First-principles data

Calculations on NaBaIn2GaP4 (P-42m) with r2SCAN (remark: doubtful) yield a N(E) within ~0.2 eV of E_F of 0.026 states/eV per atom.
With HSE06@PBE, we obtain for Ruddlesden-Popper O4SnSr2 (I4/mmm, No. 139) (+1.5% biaxial strain in the (001) plane, other dimensions held) a computed lowest direct bandgap of 4.283 eV. Measurements on unstrained O4SnSr2 (Cmce) find an optical gap of 4.6 eV (roughly, at an unstated temperature, by optical absorption).
Calculations on rock-salt PbSe (+2% biaxial strain in the (001) plane) with GFN1-xTB (tight binding) yield an atomic volume of 27.0 A^3/atom. Experimentally, unstrained PbSe (Fm-3m) has a volume of 28.67 Å³/atom (298 K, diffraction).
With HSE06@PBE, we obtain for MgO2Zn (P-4m2, No. 115) a computed lowest direct bandgap of 3.739 eV. In experiments on MgO2Zn (alloy, P63mc), the band gap is 4.5 eV (film).